Calculations on Ni8Zn (space group I4/mmm) with HISS (remark: doubtful: the cell isn't fully relaxed) yield a total magnetic moment per atom of 0.86 μB/atom.

With r2SCAN, we obtain for CaAs (space group P63/mmc) (input structure: wurtzite (B4)) a calculated electronic band gap of 0.00 eV.

Calculations on Sr3NiN2O (space group P4/mmm) (+1.5% (001) biaxial strain, out-of-plane dimension fixed) with r2SCAN yield a mean nearest-neighbor separation of 2.214 Å, a shortest N–neighbor distance in the first coordination shell of 1.751 Å and a longest center-to-vertex distance in the N coordination polyhedron of 1.751 Å.

Calculations on RuPdSb (space group F-43m) with r2SCAN+rVV10 yield a ΔE_f of -0.06 eV/atom.

With GAM, we obtain for AgInMnTe2 (space group I-4m2) (remark: doubtful: it includes the strain energy of another functional's geometry) a ΔE_f of 0.00 eV/atom.

With PBEsol, we obtain for Cu2HgGeSeTe3 (space group Cm) an average distance from the Se site to its 3 nearest neighbors of 2.408 Å.

Calculations on Ti6Al2P (space group P-62m) with r2SCAN yield a cell volume per atom of 16.2 Å³ per atom.

With PBEsol, we obtain for SnO2 (space group P21) a ρ_calc of 3.850 g/cc, a mean nearest-neighbor separation of 1.944 Å, a lattice constant a of 5.399 Å, a unit-cell edge length b of 9.513 Å, a c lattice constant of 5.732 Å and a lattice parameter β (conventional cell) of 118.0 degrees. Measurements on SnO2 (P42/mnm) find a density of 7 g/cm³ (288 to 298 K).

With B3PW91, we obtain for beta-zinc molybdenum oxide a calculated lowest direct band-gap energy E_dir of 4.039 eV and a median energy of optical excitations of 7.708 eV. As measured, ZnMoO4 (P2/c) has a band gap of 3.22 eV (wolframite).

With PBEsol, we obtain for Ruddlesden-Popper Ba2ZrO4 (space group I4/mmm) (+3% uniaxial strain along [001]) an optical absorption threshold at 10 per micron of 4.121 eV, a reflectance (589 nm) of 14.96 %, a real refractive index (589 nm) of 2.262, a k at 589 nm of 0.000, a real refractive index (193 nm) of 2.168 and a k at 193 nm of 1.093.

Calculations on CdMgSe2 (space group P3m1) (+1.2% shear strain between [11-20] and [1-100]) with HSE06@PBE yield a calculated lowest direct band-gap energy E_dir of 2.063 eV.

Calculations on La4Co4AlGa (space group C2) with HSEsol yield a cell volume per atom of 19.5 Å³ per atom.

Calculations on PtAg2Sn4 (space group C2/m) with HSE06 (remark: without LO-TO splitting) yield a highest optical phonon frequency at Γ of 178 1/cm.

Calculations on Hf2Ag (space group Cmmm) with PBEsol yield a K_0 of 120 GPa.

With PET-MAD-S 1.6 (machine-learned potential), we obtain for Sr2Pt4AgP3 (space group P-4m2) a lowest zone-centre optic mode frequency (negative when imaginary) of 20.91 1/cm.

With LDA, we obtain for B2 strontium monoxide (under 10 GPa pressure) an electron effective mass of 0.45 m_e. When SrO (Fm-3m) at ambient pressure is measured, the electron mass is 0.77 m_e (polaron, Hall mobility).

Calculations on Ba2YNbO6 (space group Fm-3m) with GW (G₀W₀@PBE) yield a calculated electronic band gap of 4.49 eV. Experimentally, it has a band gap of 3.8 eV (powder, diffuse reflectance).

Calculations on Zr2SiGeO8 (space group I-4m2) with SCAN+rVV10 yield a harmonic average of the effective mass of holes over crystal directions of 2.615 m_e and a median energy of optical excitations of 9.325 eV.

Calculations on LiTiRhPb (space group F-43m) with rVV10 yield a lowest zone-centre optic mode frequency (negative when imaginary) of 154.0 1/cm.

Calculations on Lu5SbBi4 (space group I4/m) with r2SCAN yield a ΔE_f of -0.99 eV/atom.

Calculations on NbW2CoAl2 (space group Pmma) with HSE06 yield a calculated electronic band gap of 0.00 eV.

With LDA, we obtain for a two-dimensional (2D) nanosheet of CoCrS2Br2 (uniaxially strained by +2% along a shortest lattice vector, transverse dimensions unchanged) a maximum spin magnetic moment on a single atom of 2.638 Bohr magnetons.

With r2SCAN+D4, we obtain for C7H7NO3S (space group P-1) (under 6 GPa pressure) a cell volume per atom of 7.9 Å³ per atom. Experiment gives C7H7NO3S (P-1) at ambient pressure a volume of 10.10 Å³/atom (120 K, diffraction).

With PBEsol, we obtain for SnGe4S5 (space group C2/m) (at the lattice parameters of SnGe4Se5) a calculated electronic band gap of 0.00 eV.